Compound & Space group & System & Method & Remark & Result & expt. \\
\hline
B1 PbS & - & (110)-oriented surface, 4.2-Å-thick slab & revPBE & - & calculated lowest direct bandgap 2.005 eV & bulk PbS (rocksalt, Fm-3m): smallest direct gap 0.41 eV (300 K) \\
GaIn$_5$Se$_6$ & Cm & - & PBE+D3(BJ) & - & average electron effective mass 0.07 m_0 & - \\
Ti2CN & R-3m & (10-10) surface, 5.2 Å film & PW91 & - & work function 3.6 eV & - \\
CuO$_2$Sn & P4mm & 2D slab, 1L nanosheet & PBE+D3(BJ) & - & formation energy per atom -0.7 eV atom⁻¹ & - \\
Ca$_4$SeTe$_3$ & Pm$\bar{3}$m & neutral V$_{Ca}$ (next to 6 Te), 32-atom supercell, elemental reference states & SevenNet-0 (machine-learned potential) & - & energy of formation 3.8 eV & - \\
BiSbTe$_3$ & R3m & 2D slab, 1L nanosheet & HSE06 hybrid DFT & doubtful & E$_{vac}$ − E$_{VBM}$ 5.5 eV & - \\
Al$_3$Ga$_2$InP$_6$ & Pm & Ge$_{Ga}$ (site 2 of 2), 1 out of 4 & DFT (PBEsol) & - & a-axis lattice constant 5.494 Å; b 3.944 Å; unit-cell parameter c 11.72 Å; average distance from the impurity site to the 4 nearest atoms 2.413 Å; volume change per atom 0.392 % & - \\
As$_3$B$_4$Sb & P$\bar{4}$3m & - & DFT (PBEsol) & - & compression modulus 129 GPa & - \\
Sr2CN2Cl2 & C2/m & (100) surface, 4.8 Å film & HSE06@PBE & - & calculated band gap 4.6 eV & - \\
AlN$_4$Sc$_3$ & R$\bar{3}$m & Hg$_{Al}$, 1 out of 4 & PET-OMat-S+D3(BJ) (machine-learned potential) & - & substitution energy E$_{sub}$ 6.9 eV & - \\
α-Li$_3$N & - & (10$\bar{1}$0)-oriented surface, 18.8-Å-thick slab & DFT (PBEsol) & - & surface formation energy 0.6 J/m^2 & - \\
O$_2$Si & Pna2$_1$ & (010)-oriented surface, 10.7-Å-thick slab & rigid-ion Morse (force field) & doubtful & surface formation energy 2.0 J/m^2 & O2Si (phase not stated): mean surface energy 0.287 J/m² (surface free energy in vacuo) \\
In & I4/mmm & Cd substituting for In, 1 in 27 & DFT-LDA & - & D(E) averaged from about 0.4 eV below to about 0.4 eV above E$_F$ 0.445 states/eV per atom & - \\
Cd$_2$HfO$_6$Sn & Cm & - & DFT (PBEsol) & - & average distance between Sn and its 6 nearest neighbours 2.106 Å; average distance between Hf and its 6 nearest neighbours 2.113 Å & - \\
HfGeSi4N8 & P1 & - & DFT (PBEsol) & - & crystallographic density D$_x$ 5.314 g/cm³; average nearest-neighbor distance 1.760 Å; a-axis lattice constant 5.754 Å; b 5.785 Å; unit-cell parameter c 5.793 Å; average distance between Ge and its 4 nearest neighbours 1.855 Å & - \\
ScTe & P6$_3$/mmc & neutral Sc$_{i}$, 32-atom cell, Te-rich growth conditions & MACE-MPA-0 (machine-learned potential) & - & energy of formation 4.2 eV & - \\
BN & P$\bar{6}$m2 & neutral V$_{N}$ (site 2 of 2), supercell of 36 atoms & rev-vdW-DF2 & - & calculated widest band gap in the vicinity of the Fermi level 2.800 eV; calculated gap between the highest occupied and lowest unoccupied levels 0.065 eV & undoped BN (P-6m2): optical gap 6.04 eV (deep-UV cryogenic micro-photoluminescence of the exciton) \\
hcp Al & - & (0001)-oriented surface, 7.0-Å-thick slab & MS2 & - & work function 3.9 eV & Al (phase not stated): work function 4.25 eV (average of many determinations) \\
RuO2 & P42/mnm & - & DFT (PBE) & - & D(E) averaged from about 0.2 eV below to about 0.2 eV above E$_F$ 0.584 states/eV per atom & - \\
S$_2$Se$_2$SnZr & Pm & - & PBE+D3(BJ) & - & formation energy per atom -0.9 eV atom⁻¹ & - \\
tetragonal OSZr & - & As$_{S}$, 1 out of 8 & PBE+D2 & doubtful & net spin magnetization integrated over the cell 0.259 μ_B; max. atomic spin moment m$_s$ 0.059 μ_B & - \\
orthorhombic NiSiTi & Pnma & (010)-oriented surface, 5.4-Å-thick slab & r2SCAN meta-GGA & - & calculated band gap 0.0 eV & - \\
Al$_3$AsPSb & Cm & neutral Al$_{Sb}$, supercell of 54 atoms & DFT (PBEsol) & - & calculated gap between the highest occupied and lowest unoccupied levels 0.062 eV & - \\
Cd2AsI & R3m & - & DFT (PBEsol) & - & lowest zone-center optical phonon frequency (negative if imaginary) 28.88 cm-1 & - \\
Ga2Al3As5 & Imm2 & - & PBE0@PBE & - & calculated band gap 2.4 eV & - \\
GeN$_8$Si$_3$Zn$_4$ & P$\bar{4}$ & Mg$_{Zn}$ (site 3 of 3), 1 out of 8 & r2SCAN meta-GGA & - & calculated widest band gap in the vicinity of the Fermi level 3.460 eV; calculated gap between the highest occupied and lowest unoccupied levels 3.460 eV & - \\
pyrite-type PdSe$_2$ & - & (100)-oriented surface, 9.3-Å-thick slab & DFT (PBE) & doubtful: it includes the strain energy of another functional's geometry & surface formation energy 0.1 J/m^2 & - \\
rocksalt CTa & Fm$\bar{3}$m & (110)-oriented surface, 6.3-Å-thick slab & DFT-LDA & - & work function 4.2 eV & CTa (Fm-3m): work function 4.38 eV \\
wurtzite AlP & - & (11$\bar{2}$0)-oriented surface, 7.8-Å-thick slab & DFT-LDA & - & E$_{vac}$ − E$_{VBM}$ 5.8 eV & - \\
AsNbPTa & Imm2 & (010)-oriented surface, 5.2-Å-thick slab & DFT (PBE) & - & surface formation energy 2.5 J/m^2 & - \\
O$_2$Ti & P3$_1$21 & (10$\bar{1}$1)-oriented surface, 3.9-Å-thick slab & DFT (PBEsol) & - & average nearest-neighbor distance 1.866 Å; film thickness (nucleus to nucleus) 2.003 Å; minimum interatomic distance 1.863 Å & - \\
AlBaHSi & P3m1 & (11$\bar{2}$0)-oriented surface, 4.3-Å-thick slab & DFT (PBEsol) & - & electron affinity χ 3.1 eV & - \\